First-principles data

Ga4Al3NAs6 (space group #160), pressure: 1.5 GPa | GFN1-xTB (tight binding) | volume: 21 Å³/atom
Ti3IrSi4 (space group #6) | DFT-PBEsol | volume: 14 Å³/atom
PdSi (space group #59) | DFT-PBEsol | volume: 14 Å³/atom; vs experiment: PdSi (Pnma): volume 14.65 Å³/atom (diffraction)
nevskite (BiSe) (space group #164), biaxially strained by +1% in the (0001) plane | DFT (LDA) | volume: 28 Å³/atom; vs experiment: unstrained BiSe (Fm-3m): volume 26.87 Å³/atom (diffraction)